Crystal	Symmetry	Case	Functional	Calculated band gap [eV]	measured
SrCeN$_2$	R$\bar{3}$m, #166	(10$\bar{1}$0) facet, t$_{film}$ = 10.4 Å	r2SCAN	0.00	-
Nb$_3$Pd	-	(010) surface slab, slab thickness ca. 9 Å, Miller indices {110} referred to the underlying cubic lattice	r2SCAN	0.00	-
Sc4PS4	I4/m	(110) surface, 11.5 Å film	HSE06	0.00	-
Hg$_3$Zn$_3$S$_4$Te$_2$	Cm, #8	-	r2SCAN	0.40	-
Fe$_4$Ni$_5$	Immm, #71	(010) facet, t$_{film}$ = 17.6 Å	r2SCAN	0.00	-
NaOsO$_3$	Pnma, #62	(001) facet, t$_{film}$ = 10.6 Å	HSE06	0.00	bulk NaOsO3 (Pnma): band gap 0.1 eV (extrapolated to 0 K, by optical conductivity)
ordered W$_{0.5}$Mo$_{0.5}$S$_2$	Pc, #7	free-standing 2D crystal, 1-layer slab	HSEsol	2.34	W0.5Mo0.5S2 (alloy, P63/mmc): band gap 2.2 eV (1 layer, 300 K, scanning tunnelling spectroscopy)
Co$_2$PdNi$_2$	I4/mmm, #139	(110) facet, t$_{film}$ = 7.2 Å	HISS	0.00	-